[HSE03] wurtzite MgO (space group P63mc), (10-10) surface, 11.4 Å film: theoretical band gap = 4.09 eV; vs measured: bulk MgO (Fm-3m): band gap 7.7 eV (approximate)
[mBJ] β-NaFeO2-type MgSiN₂: theoretical band gap = 5.49 eV; vs measured: band gap 5.6 eV (wurtzite-type superstructure, orthorhombic, powder, X-ray absorption and emission spectroscopy)
[LDA] Li (space group Cmcm, no. 63): theoretical band gap = 0.00 eV; vs measured: Li (phase not stated): band gap 0 eV (a metal, no gap)
[r²SCAN] W2MoSi6 (space group Fmmm), (100) surface, 9.1 Å film: theoretical band gap = 0.00 eV
[PBE+D3(BJ)] TaMo₂ReS₄Te₄ (space group Pm, no. 6): theoretical band gap = 0.00 eV
[GGA-PBE] Co₂Si(010) slab (space group Pnma, no. 62), d_slab = 3.7 Å: theoretical band gap = 0.00 eV; vs measured: bulk Co2Si (Pnma): band gap 0 eV (metallic, no gap)
[HSE06@PBE] Cs₂AgAuO₂ (space group Fmmm, no. 69): theoretical band gap = 2.75 eV
[HSEsol] ilmenite-type ZnTiO₃(0001) slab (space group R3̄, no. 148), d_slab = 18.4 Å: theoretical band gap = 4.80 eV; vs measured: bulk ZnTiO3 (R-3): band gap 3.06 eV
[GGA-PBE] Ga3AsSb2 (space group Imm2), (100) surface, 8.6 Å film: theoretical band gap = 0.73 eV
[HSE06@PBE] MgS(101̄0) slab (space group P6₃mc, no. 186), d_slab = 6.9 Å: theoretical band gap = 4.19 eV
[mBJ] NaAgTaSbO6 (space group R3): theoretical band gap = 2.05 eV
[GGA-PBE] ScGaO₃(112̄0) slab (space group R3c, no. 161), d_slab = 5.2 Å: theoretical band gap = 2.71 eV
[HSE] BaSrCl4 (space group P4/mmm): theoretical band gap = 6.45 eV
[GGA-PBE] RuFe₂Ni₃(110) slab (space group P4/mmm, no. 123), d_slab = 7.1 Å: theoretical band gap = 0.00 eV
[PBE+D3(BJ)] WCTe (space group Cmc2₁, no. 36), ultrathin sheet, 2 ML: theoretical band gap = 0.00 eV
[HSE06@PBE] InGaPAs (space group R3m), (11-20) surface, 12.4 Å film: theoretical band gap = 1.53 eV
[HSE06@PBE] BaSeS (space group Cc), (010) surface, 4.8 Å film: theoretical band gap = 2.77 eV
[GGA-PBEsol] TaNb2N3 (space group P-6m2): theoretical band gap = 0.00 eV
[LDA] dhcp Al(0001) slab, d_slab = 7.1 Å: theoretical band gap = 0.00 eV; vs measured: bulk Al (Fm-3m): band gap 0 eV (a metal, no gap)
[HSE06@PBE] AgAlCl₄ (space group C2/m, no. 12): theoretical band gap = 4.52 eV
[mBJ] Y₂Lu₂SO₅ (space group C2, no. 5): theoretical band gap = 5.04 eV
[HSEsol] TaNbV2O10 (space group Pm): theoretical band gap = 2.18 eV
[HSE06@PBE] ordered ZnS₀.₅Se₀.₅ (space group P6₃mc, no. 186): theoretical band gap = 2.40 eV
[AM05] LiCrSSe (space group R3m, no. 160): theoretical band gap = 0.68 eV
[GGA-PBE] Bi₃SbS₆, ultrathin sheet: theoretical band gap = 0.90 eV
[HSEsol] NaAgH2F4 (space group C2/m), (010) surface, 7.0 Å film: theoretical band gap = 4.72 eV
[HSE06@PBE] ordered Cs₀.₅Rb₀.₅Cl(101̄0) slab (space group P3̄m1, no. 164), d_slab = 12.0 Å: theoretical band gap = 5.80 eV
[LDA] ordered Ga₀.₈Al₀.₂P(112̄0) slab (space group R3m, no. 160), d_slab = 5.8 Å: theoretical band gap = 0.32 eV
[RPBE+D3] BeO (space group P42/mnm): theoretical band gap = 7.36 eV; vs measured: BeO (wurtzite, P63mc): band gap 10.5 eV (approximate value)
[r²SCAN] ordered Hf₀.₅Zr₀.₅Cl₄ (space group P2, no. 3): theoretical band gap = 4.05 eV
[HSE03] SrAl2Si2, (11-20) film, about 8 Å thick (on the ordered crystal's own axes), with Ca for the outermost Sr: theoretical band gap = 0.82 eV
[GGA-PBEsol] Be₂MnCo(110) slab (space group Fm3̄m, no. 225), d_slab = 7.4 Å: theoretical band gap = 0.00 eV